We ran SCAN on GeSi7 in Pm and found that its computed largest energy gap near the Fermi level is 0.551 eV and its computed highest occupied to lowest unoccupied eigenvalue gap is 0.551 eV. When F substituting for C in HfZrC2 in R-3m (1 in 14) is calculated with GGA-PBE, the DOS within ~0.4 eV of E_F is 0.194 states/eV per atom. We ran MACE-MPA-0+D3(BJ) (machine-learned potential) on monoclinic W2MoS6 in Cm and found that its volume is 17.6 A^3/atom. When the (001) face of tetragonal BaO2 (13.5 Å thick film) is calculated with MACE-MPA-0 (machine-learned potential), the γ_surf is 0.40 J/m^2. We ran vdW-DF-C09 on the (110) face of tetragonal RbInS2 in I-42d (7.8 Å thick film) and found that its E_vac − E_VBM is 4.63 eV. We ran r²SCAN on tetragonal V2CoNiSi2 in P-4m2 and found that its highest spin moment of any atom is 0.529 Bohr magnetons. We ran r²SCAN on the (10-11) surface of SnSb2S2Te2 in R-3m (3.5 Å film) and found that its mean nearest-neighbour (NN) spacing is 2.658 Å, its film thickness (nucleus to nucleus) is 3.443 Å and its minimum nearest-neighbour distance is 2.482 Å. When ilmenite-type MnNiO3 in R-3 is calculated with r2SCAN+rVV10, the computed largest energy gap near the Fermi level is 1.742 eV and the computed highest occupied to lowest unoccupied eigenvalue gap is 1.742 eV. In the lab, MnNiO3 (rhombohedral, R-3) shows a band gap of 2.2 eV (nanostructure, UV-visible absorption).